formula, symmetry, case, functional, remark, result, lab value
CuF (copper monofluoride), I4/mmm, -, hybrid DFT (HSE06), doubtful, computed lowest direct band-gap energy E_dir 1.345 eV, -
TlZnInCl6, P312, -, hybrid DFT (HSE06), -, computed lowest direct band-gap energy E_dir 4.646 eV, -
Ba2ZrTiN4, P4mm, -, DFT (PBEsol), -, lowest optical-branch frequency at the BZ center (negative for an imaginary mode) 78.41 cm^-1, -
Li2SrSiO4 (lithium strontium orthosilicate), I-42m, -, B3LYP, -, computed lowest direct band-gap energy E_dir 7.808 eV, -
Au2AgIn2Sn, P-4m2, -, DFT (PBEsol), -, ΔHf -0.15 eV per atom, -
Cs2AgBiBr6, Fm-3m, at 4 GPa, HSE06@PBE, -, computed lowest direct band-gap energy E_dir 3.232 eV, "Cs2AgBiBr6 (Fm-3m): smallest direct gap = 2.5 eV (film, optical absorption)"
CoAlO3, R-3, in the unit cell of TiAlO3, DFT (r2SCAN), doubtful: two programs disagree under PBEsol, computed E_gap 1.91 eV, -
monoclinic AlNbO4, C2/m, -, hybrid DFT (HSE06), -, computed E_gap 5.13 eV, -
Al4GeSiO10, Amm2, -, DFT (r2SCAN), -, ΔHf -2.90 eV per atom, -
Al5P2SbAs2, C2, -, GFN1-xTB (tight binding), -, polycrystalline shear modulus in the Voigt-Reuss-Hill approximation 30.97 GPa; E_Hill 80.99 GPa; highest zone-center phonon frequency of the computed cell 416.1 cm^-1; ν_VRH 0.307; Vickers hardness HV from an empirical formula 4.676 GPa; longitudinal sound velocity vl (polycrystalline) 5.615 km s⁻¹, -
MgGeN2 (magnesium germanium nitride), R-3m, +1% strain applied along the [11-20] axis, DFT (PBEsol), without LO-TO splitting, ω_max(Γ) 667 cm^-1, -
B3 beryllium monosulfide, -, -1% isotropic strain within the (111) plane, HSE06+BSE, -, n(589 nm) with excitonic effects 2.501, -